Calculated properties

When VMnLi$_{4}$P$_{3}$O$_{12}$ [P1, no. 1] is calculated with r²SCAN, the bulk elastic modulus is 89 GPa.

We ran PET-MAD-S 1.6 (machine-learned potential) on MoW$_{3}$O$_{12}$ [I4mm, no. 107] (ε$_{biax}$ = +2% in the (110) plane) and found that its volume per atom is 14.3 Å³/atom.

When Ti3S3Se2Te [P3m1] is calculated with HSE06+D3(BJ) (remark: doubtful: it includes the strain energy of another functional's geometry), the enthalpy of formation is -1.32 eV atom⁻¹.

We ran SCAN+rVV10 on Se [R$\bar{3}$m, no. 166] (at 1.5 GPa) and found that its refractive index n (λ = 193 nm) is 1.596 and its Im(ñ) at 193 nm is 1.144. In experiments on Se (amorphous) at ambient pressure, the refractive index is 2.45 (at 2000 nm).

We ran EAM (force field) on AgCu [P4/mmm] (+2% uniaxial strain along [100], other dimensions held) and found that its elastic strain energy is 4.511 meV per atom and its uniaxial stress σ (positive in tension) is 4.633 GPa.

When C$_{2}$ClNO [P$\bar{1}$, no. 2] is calculated with PBEsol+D3, the theoretical minimum direct energy gap is 3.426 eV.

When Pd$_{2}$BaS$_{4}$ [P2$_{1}$/m, no. 11] (ε$_{biax}$ = +0.8% in the (001) plane) is calculated with evGW0@PBEsol, the theoretical minimum direct energy gap is 1.851 eV.

We ran r²SCAN+D3(BJ) on BiSc$_{2}$SbSe$_{6}$ [Cm, no. 8] and found that its enthalpy of formation is -1.14 eV atom⁻¹.

When BiGdSO$_{2}$ [Cm, no. 8] is calculated with SCAN0, the theoretical energy band gap is 3.21 eV.

We ran r²SCAN on GaPdCaGe [R3m, no. 160] and found that its a is 4.258 Å, its cell length c is 16.02 Å, its mass per unit volume is 5.720 g/cm^3 and its average nearest-neighbor distance is 2.661 Å.

We ran rMS-RPBEl on cubic NbBaO$_{3}$ (ε$_{biax}$ = -1% in the (110) plane) and found that its volume per atom is 13.8 Å³/atom. When unstrained NbBaO3 (Pm-3m) is measured, the volume is 13.18 Å³/atom (diffraction).

We ran r²SCAN on Sn8Pb [I4/mmm] and found that its enthalpy of formation is 0.21 eV atom⁻¹.